Calculated properties

compound	symmetry	system	functional	remark	result	measured
Ti₃AuN	Pm-3m	-	PBEsol	without LO-TO splitting	top zone-centre optical mode 662 cm⁻¹	-
YAlO3	R-3c	+1.2% biaxial strain in the (0001) plane	r2SCAN	-	volume per atom 10.3 Å^3/atom	unstrained YAlO3 (P63/mmc): volume 12.34 Å³/atom (diffraction)
ordered Si₀.₇₅Ge₀.₂₅O₂	C2	-	HSE06	doubtful: it includes the strain energy of another functional's geometry	mixing energy relative to SiO₂ and GeO₂ in the P41212 structure 4.967 meV/atom	-
CaZn5P4	P-3m1	-	PET-OMat-S (machine-learned potential)	-	heat of formation -0.38 eV atom⁻¹	-
lithium peroxide (LiO)	P-6m2	+3% shear strain between [0001] and [11-20]	HSE06	-	average nearest-neighbour interatomic distance 1.768 Å; minimum first-shell coordination distance d_min of Li 1.935 Å; maximum distance from Li to its first-shell neighbors 2.204 Å	-
PdAuNiSn	P3m1	on the lattice of InAuNiSn	r2SCAN	-	electronic density of states near the Fermi level (within about 0.2 eV) 0.464 states/eV per atom; average Fermi velocity 5.027 10⁵ m/s; orientationally averaged unscreened plasma frequency 4.702 eV; ab-plane unscreened plasma frequency 4.847 eV; ħω_p,c 4.398 eV; orientation-averaged ρλ product 14.04 10⁻¹⁶ Ω m²	-
RhNiP	F-43m	-	PBEsol	-	Debye temperature derived from elastic moduli 407.5 K	-
HfTiHg	P4/nmm	-	HSE06	without LO-TO splitting	top zone-centre optical mode 281 cm⁻¹	-
Mn₂CoGe	F-43m	-2% biaxial strain in the (001) plane	PBEsol	-	volume per atom 11.1 Å^3/atom	-
Ag₂ZnTiTe₄	I-4	-	HSE06	-	volume per atom 31.1 Å^3/atom	-
YGa3	Pm-3m	-	r2SCAN	-	elastic stiffness constant C44 40.85 GPa; Voigt-Reuss-Hill Poisson ratio ν_VRH 0.260; longitudinal acoustic velocity (polycrystalline average) 4.469 km/s; speed of sound (shear waves, polycrystal) 2.546 km/s; Debye temperature derived from elastic moduli 315.1 K	-
Hg₈S₆TeSe	Pm	-	Stillinger-Weber (force field)	-	lowest optical phonon frequency at Γ (imaginary shown as negative) 48.12 cm⁻¹	-